First-principles data

r2SCAN+rVV10 predicts that chromium diantimonide (CrSb2) (Pnn2, no. 34) has a volume of 23.2 Å³ per atom. Measurements on CrSb2 (Pnnm) find a volume of 22.59 Å³/atom (diffraction). rev-vdW-DF2 gives Sc2Si4O11 (P-1) (-1.6% uniaxial strain along [100]) a volume of 14.5 Å³ per atom. DFT (r2SCAN) gives Ti2PSb (P63/mmc) a volume of 18.0 Å³ per atom. PET-OMAD-S (machine-learned potential) gives MoPt2 (Immm, no. 71) (at 8 GPa) a volume of 14.5 Å³ per atom. As measured, MoPt2 (Immm) at ambient pressure has a volume of 15.06 Å³/atom (diffraction). SCAN+rVV10 predicts that HfTi2C4 (Immm, no. 71) has a volume of 9.4 Å³ per atom. r2SCAN+rVV10 predicts that PbH4 (C2/c) has a volume of 14.7 Å³ per atom. PET-MAD-S 1.6 (machine-learned potential) gives Ga5P2AsSb2 (R3m, no. 160) a volume of 24.1 Å³ per atom. DFT (r2SCAN) predicts that Y2Hf2Co3 (R-3m, no. 166) has a volume of 19.5 Å³ per atom. DFT (PBEsol) predicts that Lu5Se4S (I4/mmm, no. 139) has a volume of 20.9 Å³ per atom. BEEF-vdW gives Hf3TiSe8 (R-3m, no. 166) a volume of 27.2 Å³ per atom. PET-OMat-S (machine-learned potential) gives BaSrH2Br4 (P1, no. 1) (P1 order with 58% unlike pairs) a volume of 29.7 Å³ per atom. vdW-DF3-opt1 predicts that α-NbO2 (I41/a) (-1% biaxial strain in the (001) plane) has a volume of 11.6 Å³ per atom. Measurements on unstrained NbO2 (I41/a) find a volume of 11.72 Å³/atom (diffraction). DFT-LDA predicts that MgZrAu (P-62m, no. 189) has a volume of 18.9 Å³ per atom. DFT (r2SCAN) predicts that Sc5HfMn4 (P4/mmm, no. 123) has a volume of 20.3 Å³ per atom. PET-OMat-S (machine-learned potential) gives Cr2Cu5Ni (I4/mmm, no. 139) a volume of 12.5 Å³ per atom. DFT (PBEsol) predicts that Ta4Co3Ir3Al6 (Fmm2) (Fmm2 order with 50% unlike pairs) has a volume of 14.2 Å³ per atom.